- marcasite ruthenium diphosphide: PBE+D3 ΔEf -0.70 eV per atom
- AlO(OH) in Pmn21: r2SCAN+D3 ΔEf -2.51 eV per atom; vs experiment: Al2O3(H2O) (boehmite, Cmcm): formation enthalpy -1975.4 kJ/mol (298 K)
- NaMgF3 in Pnma: PBEsol, at 300 K with vibrations, on the crystal relaxed again in that mean atomic volume 11.6 A^3/atom; vs experiment: volume 11.28 Å³/atom (diffraction)
- Ba2B6O9(OH)4 in P21, no. 4: r2SCANh cell parameter a 6.826 Å, cell parameter along the b axis 8.703 Å, lattice parameter c 8.461 Å, angle β between lattice vectors a and c 100.68 °
- 211 MAX phase Ta2AlC: vdW-DF2 cell parameter a 3.147 Å, lattice parameter c 14.081 Å; vs experiment: a = 3.07, c = 13.8 Å (MAX phase)
- calcite-type iron(II) carbonate: DFT-LDA (remark: in its own antiferromagnetic order) magnetic moment 0.00 Bohr magnetons per atom
- cooperite (platinous sulfide): revPBE+D3 cell parameter a 3.438 Å, lattice parameter c 6.136 Å; vs experiment: a = 3.477 Å (tetragonal)
- δ-diyttrium trisulfide in P21/m, no. 11: DFT (PBE) ΔEf -2.11 eV per atom; vs experiment: formation enthalpy -1180 kJ/mol, or -2.446 eV/atom (298 K)
- half-Heusler MnNiSb: AM05 ΔEf -0.15 eV per atom
- demicheleite-(Cl) (bismuth thiochloride) in Pnma, no. 62: MS2 mean atomic volume 27.1 A^3/atom; vs experiment: volume 25.33 Å³/atom (diffraction)
- Na2Ti3O7 in P21/m: rVV10 (remark: without LO-TO splitting) highest optical phonon frequency at Γ 871 cm⁻¹
- rocksalt ytterbium(II) sulfide: PBE0 zone-center TO phonon frequency 185 cm⁻¹; vs experiment: zone-centre TO phonon 195 cm⁻¹ (300 K)
- Ag2MoO4 in Fd-3m, on the r2SCAN structure: HSE06 with spin-orbit coupling calculated minimum direct band gap 3.51 eV; vs experiment: optical gap 3.38 eV (the highest of five samples, the lowest being 3.30 eV, at an unstated temperature, by diffuse reflectance, on a powder)
- Heusler Pd2ZrIn: r2SCAN+D4 ΔEf -0.76 eV per atom
- inverse spinel cobalt gallate in Imma, no. 74: MS2 cell parameter a 5.773 Å, cell parameter along the b axis 5.957 Å, lattice parameter c 8.377 Å
- inverse Heusler Fe2CoGa: r2SCAN+D3 magnetic moment 1.58 Bohr magnetons per atom; vs experiment: Fe2CoGa (L2_1, Fm-3m): saturation moment per atom 1.27 μB
- OsTe2 in Pa-3: MS2 mean atomic volume 21.6 A^3/atom; vs experiment: volume 21.81 Å³/atom (diffraction)
- KSb in P21/c: vdW-DF3-opt2 mean atomic volume 37.4 A^3/atom; vs experiment: volume 37.95 Å³/atom (diffraction)
- stibnite diantimony trisulfide: LDA, Reuss's bound, as under hydrostatic pressure incompressibility 35 GPa; vs experiment: bulk modulus 26.9 GPa
- pyrite-type platinum diantimonide: vdW-DF-cx orientation-averaged shear modulus G 60.8 GPa, orientation-averaged Young's modulus 155 GPa, isotropic Poisson's ratio 0.279, elastic constant C11 231 GPa, elastic constant C12 60.0 GPa, elastic constant C13 60.0 GPa; vs experiment: C11 260 GPa (pyrite, single crystal, 298 K, ultrasonic pulse-echo), C12 68 GPa (pyrite, single crystal, 298 K, ultrasonic pulse-echo)
- C15 ZrZn2: PBE+D3 cell parameter a 7.291 Å; vs experiment: a = 7.396 Å (MgCu2 (C15) type, at 35 at.% Zr)
- hexagonal tungsten monocarbide in P-6m2, no. 187: optB86b-vdW ΔEf -0.23 eV per atom; vs experiment: formation enthalpy -39 kJ/mol (298 K)
- CaZn2 in Imma: SCAN ΔEf -0.35 eV per atom; vs experiment: formation enthalpy -22.5 kcal/mol (298 K)
- D022 niobium trialuminide: revPBE cell parameter a 3.870 Å, lattice parameter c 8.671 Å; vs experiment: a = 3.845, c = 8.601 Å (D0_22)